Compound & Space group & System & Theory & Remark & Result & experimental value \\
\hline
La2AlGaO6 & R-3 & - & MACE-MPA-0 (machine-learned potential) & - & volume 11.6 Å³/atom & - \\
ScSbO4 & I-4 & - & DFT-PBEsol & doubtful & hole eff. mass (directional harmonic avg.) 4.190 m_0 & - \\
RuSe2 & Pa-3 & - & AM05 & - & volume 17.6 Å³/atom & volume 17.42 Å³/atom (diffraction) \\
GeHf5N8 & I-4 & - & PET-OMat-S (machine-learned potential) & without LO-TO splitting & highest-frequency Γ mode without LO–TO splitting 792 cm^-1 & - \\
HfCrCN & P3m1 & same cell size and shape as HfMoCN & rSCAN & doubtful & density of states within about 0.2 eV of the Fermi energy 0.471 states/eV per atom; average vF 2.874 10⁵ m/s & - \\
Mg2Cd3SeTe4 & Cm & ε_[010] = -1.5%, uniaxial & PBE0@PBE & - & theoretical band gap Eg 2.43 eV & - \\
NaH6SO6F & R3 & - & DFT-PBE & - & volume 8.6 Å³/atom & - \\
corundum-type Rh2O3 & - & - & DFT-PBE & - & softest optical mode frequency at q = 0 (negative if unstable) 187.2 cm^-1 & - \\
ZrSnS4 & - & sheet, on the lattice of ZrSnSe4 & DFT-PBEsol & - & electron affinity 6.34 eV & - \\
TiMoSe4 & P-3m1 & - & r2SCAN+rVV10 & - & theoretical band gap Eg 0.00 eV & - \\
NaFe2S4 & P2/m & - & MACE-MPA-0 (machine-learned potential) & without LO-TO splitting & highest-frequency Γ mode without LO–TO splitting 298 cm^-1 & - \\
ordered PtSi0.25Ge0.75 & Pm & - & MACE-MPA-0 (machine-learned potential) & without LO-TO splitting & highest-frequency Γ mode without LO–TO splitting 338 cm^-1 & - \\